{"compound": "In5P4As", "space_group": "R3m", "system": "+1.5% biaxial strain in the (0001) plane", "method": "GFN1-xTB (tight binding)", "E(ε) − E(0) [meV/atom]": 4.092, "average in-plane normal stress (+ tensile, − compressive) [GPa]": 1.627}
{"compound": "CaCdAsI", "space_group": "Pmm2, no. 25", "system": "P = 1 GPa", "method": "HSE06@PBE", "theoretical energy band gap [eV]": 1.68}
{"compound": "MnPS3", "space_group": "C2/m", "system": "-4.5% uniaxial strain along [100]", "method": "HSE03", "theoretical minimum vertical band gap [eV]": 2.501, "maximum local spin moment [μB]": 4.430, "experimental value": "unstrained MnPS3 (C2/m): ordered moment 4.43 μB (for Mn, by neutron diffraction); unstrained MnPS3 (monoclinic, C2/m): band gap 3.0 eV"}
{"compound": "TiSiO₄", "space_group": "I4̄, no. 82", "method": "GGA-PBE", "remark": "without LO-TO splitting", "highest Γ-point phonon frequency [1/cm]": 1054}
{"compound": "Hf₅CN₄", "space_group": "C2/m, no. 12", "method": "GGA-PBE", "cell volume per atom [Å3/atom]": 11.8}
{"compound": "Sr₂ZrPbO₆", "space_group": "P4/mmm, no. 123", "system": "lattice parameters set to Sr₂ZrRuO₆ values", "method": "r²SCAN", "theoretical minimum vertical band gap [eV]": 2.467}
{"compound": "Ba₂YCu₃O₈", "space_group": "P4/mmm, no. 123", "system": "ε_biax = -0.75% in the (100) plane", "method": "GGA-PBEsol", "electronic density of states near the Fermi level (within about 0.4 eV) [states/eV per atom]": 0.511, "E(ε) − E(0) [meV/atom]": 0.941, "average in-plane normal stress (+ tensile, − compressive) [GPa]": -1.530}
{"compound": "CdZnTe2", "space_group": "R3m", "method": "GGA-PBE", "cell volume per atom [Å3/atom]": 32.9}
{"compound": "SnCdS₂", "system": "2D sheet", "method": "GGA-PBEsol", "mh* (harmonic average over directions) [m_e]": 0.608}
{"compound": "CuAlO₂", "space_group": "P3m1, no. 156", "method": "GGA-PBEsol", "formation energy from the elements [eV atom⁻¹]": -1.65}
{"compound": "TiMo", "space_group": "Cmmm, no. 65", "system": "under +3.6% shear between [100] and [010]", "method": "AM05", "remark": "without LO-TO splitting", "highest Γ-point phonon frequency [1/cm]": 241}
{"compound": "wurtzite InN", "space_group": "P63mc", "method": "PBE+D3", "min. optical phonon freq. at Γ (imag. as negative) [1/cm]": 74.20}
{"compound": "cubic PbTiO3", "space_group": "Pm-3m", "method": "RPBE", "min. optical phonon freq. at Γ (imag. as negative) [1/cm]": -216.4}
{"compound": "In₂Ga₂As₃P", "space_group": "P3m1, no. 156", "system": "ε_biax = +1% in the (101̄0) plane", "method": "GGA-PBEsol", "c [angstrom]": 13.70, "crystallographic density Dx [g cm⁻³]": 5.177, "mean nearest-neighbor separation [angstrom]": 2.491, "minimum distance from As to its nearest neighbors [angstrom]": 2.484, "maximum first-shell bond length around arsenic [angstrom]": 2.653, "perpendicular strain ε⊥ along the (101̄0) normal [%]": -0.687}
{"compound": "Sr₂BiTaO₆", "space_group": "Pmm2, no. 25", "system": "P = 2 GPa", "method": "HSE06", "theoretical energy band gap [eV]": 2.70}
{"compound": "LiPd₄PBi₂", "space_group": "P4/mmm, no. 123", "method": "GGA-PBEsol", "crystallographic density Dx [g cm⁻³]": 7.904, "mean nearest-neighbor separation [angstrom]": 2.533, "a-axis length [angstrom]": 3.855, "c [angstrom]": 12.46, "mean bond length between the Pd site and its 2 nearest neighbours [angstrom]": 2.393}
{"compound": "HfCrN₂", "space_group": "P6̄m2, no. 187", "method": "PET-OMat-S (machine-learned potential)", "cell volume per atom [Å3/atom]": 9.9}
{"compound": "AuScSSe", "space_group": "R3m, no. 160", "method": "GGA-PBEsol", "theoretical minimum vertical band gap [eV]": 1.147}
{"compound": "hcp Al", "space_group": "P6₃/mmc, no. 194", "method": "PET-OMat-S (machine-learned potential)", "remark": "without LO-TO splitting", "highest Γ-point phonon frequency [1/cm]": 286}
{"compound": "TaSbO₅", "space_group": "Pm, no. 6", "system": "ε_biax = -4.5% in the (001) plane, all other strains zero", "method": "GGA-PBEsol", "remark": "without LO-TO splitting", "highest Γ-point phonon frequency [1/cm]": 933}
{"compound": "SnS2", "system": "sheet, on the lattice of WS2", "method": "HSE06", "remark": "doubtful: this k-mesh is coarse for a metal", "work function φ [eV]": 5.31}
{"compound": "SnSi₅C₂Ge₄", "space_group": "Cm, no. 8", "method": "GFN1-xTB (tight binding)", "theoretical energy band gap [eV]": 0.00}
{"compound": "W₃MoS₂Se₆", "space_group": "Pm, no. 6", "method": "PBE+D3(BJ)", "a-axis length [angstrom]": 5.618, "b-axis lattice constant [angstrom]": 3.245, "c [angstrom]": 12.63, "crystallographic density Dx [g cm⁻³]": 8.553, "mean nearest-neighbor separation [angstrom]": 2.469, "β (conventional cell) [°]": 90.03}
{"compound": "La2VAlO6", "space_group": "P4/mmm", "method": "PET-OMat-S (machine-learned potential)", "elastic stiffness coefficient c44 [GPa]": 83.78, "νH": 0.281, "longitudinal sound speed in the polycrystalline material [km/s]": 6.768, "polycrystalline shear wave velocity [km/s]": 3.735, "Debye temperature from elastic wave velocities [K]": 544.9}